TaGa3 (I4/mmm)
functional: vdW-DF
cell volume per atom: 17.0 Å³ per atom
experiment: volume 16.05 Å³/atom (diffraction)

c-boron phosphide, +1% uniaxial strain parallel to [111]
functional: TPSS
computed band gap: 1.24 eV
experiment: unstrained BP (F-43m): band gap 2.1 eV (indirect)

RbAg3Br4 (Pm-3m)
functional: PBEsol
bulk modulus B: 35 GPa

KMgAs (P4/nmm)
functional: PBE
electron band mass: 0.14 m₀

cubic perovskite CsCdF3 (Pm-3m), +2% biaxial strain in the (001) plane
functional: rSCAN
electron band mass: 0.42 m₀

calcium fluoride (Fm-3m)
functional: HSE06
computed band gap: 9.49 eV
experiment: band gap 12.2 eV

Pt3Ni2 (P-3m1)
functional: r2SCAN
remark: doubtful: it includes the strain energy of another functional's geometry
formation energy from the elements: 0.15 eV atom⁻¹

Mg2HgSeTe2 (I-4m2)
functional: PBEsol
electron band mass: 0.09 m₀

calcium acetylide (I4/mmm), external pressure of 15 GPa
functional: PBEsol
cell length a: 3.569 Å
c: 6.117 Å
theoretical density: 2.732 g cm⁻³
mean NN distance: 1.646 Å
shortest bond length from C to its first coordination sphere: 1.254 Å
longest center-to-vertex distance in the C coordination polyhedron: 1.254 Å
experiment: CaC2 (C11, CaC2 type, I4/mmm) at ambient pressure: a = 3.87, c = 6.37 Å (form stable below 480 C); CaC2 (I4/mmm) at ambient pressure: density 2.22 g/cm³ (specific gravity)

rhombohedral potassium niobium oxide
functional: PBEsol
electron band mass: 0.65 m₀

fluorite-type AuIn2, +0.8% isotropic strain within the (001) plane
functional: PBEsol
basal-plane resistivity scaling figure of merit (ρ_0λ): 11.12 10⁻¹⁶ Ω m²
ρλ product along [001]: 11.42 10⁻¹⁶ Ω m²
ΔE vs. the undeformed cell: 0.275 meV per atom
mean in-plane stress σ_∥ (positive = tensile): 0.497 GPa

lead difluoride (Fm-3m)
functional: LDA
cell volume per atom: 16.1 Å³ per atom
experiment: volume 18.02 Å³/atom (diffraction)

ordered K0.25Na0.75I (Pm-3m)
functional: PBEsol
cell volume per atom: 35.7 Å³ per atom

cubic perovskite potassium tantalum oxide
functional: LAK
Debye temperature (elastic): 616.9 K
experiment: Debye temperature 594 K (cubic perovskite, from elastic constants, low-temperature limit)

Mo2RhAl5 (P4/mmm)
functional: PBEsol
bulk resistivity at room temperature: 66.8 μΩ-cm

NaTl-type LiZn (Fd-3m), +1.8% shear strain between [001] and [110]
functional: PBE
density of electronic states g(E) within roughly 0.2 eV on either side of the Fermi level: 0.317 states/eV per atom
Fermi velocity averaged over the Fermi surface: 9.923 10⁵ m/s
ΔE vs. the undeformed cell: 0.604 meV per atom
shear stress: 0.776 GPa

CoCuAl3 (P3m1)
functional: SevenNet-0 (machine-learned potential)
VRH shear modulus G: 40.71 GPa
aggregate Young's modulus Y (VRH): 109.8 GPa
elastic tensor component C11: 171.4 GPa
elastic tensor component C12: 98.62 GPa
elastic tensor component C13: 84.77 GPa
elastic tensor component C33: 212.7 GPa

CuAu-ordered GaAs0.5P0.5
functional: LDA
harmonic average of the effective mass of holes over crystal directions: 0.141 m₀
alloy formation enthalpy from the F-43m parent compounds GaAs and GaP: 6.653 meV per atom

ordered Ga0.5Al0.5As (P-4m2), lattice fixed to that of GaAlP2
functional: PBEsol
elastic tensor component C33: 150.1 GPa
elastic tensor component C44: 55.48 GPa
ν_VRH: 0.340
polycrystalline P-wave velocity: 5.814 km s⁻¹
S-wave velocity of the polycrystalline material: 2.862 km s⁻¹
Debye temperature (elastic): 350.8 K

B32 lithium aluminide, +1% isotropic strain within the (001) plane
functional: PBEsol
remark: doubtful
bulk resistivity at room temperature: 32.7 μΩ-cm
experiment: unstrained LiAl (NaTl type, Fd-3m): resistivity 10 μΩ cm (approximate value)

hexagonal tantalum diboride, external pressure of 2 GPa
functional: PET-OMAD-S (machine-learned potential)
cell volume per atom: 9.0 Å³ per atom
experiment: TaB2 (P6/mmm) at ambient pressure: volume 8.93 Å³/atom (diffraction)

InGaAlN3 (P3m1)
functional: PBEsol
remark: doubtful
harmonic average of the effective mass of holes over crystal directions: 0.379 m₀

marcasite iron ditelluride (Pnnm)
functional: PBEsol
cell volume per atom: 20.6 Å³ per atom
experiment: volume 21.44 Å³/atom (diffraction)

rock-salt BaS (Fm-3m), +0.5% biaxial strain in the (001) plane
functional: PBE+D3
cell volume per atom: 33.1 Å³ per atom
experiment: unstrained BaS (Fm-3m): volume 32.58 Å³/atom (diffraction)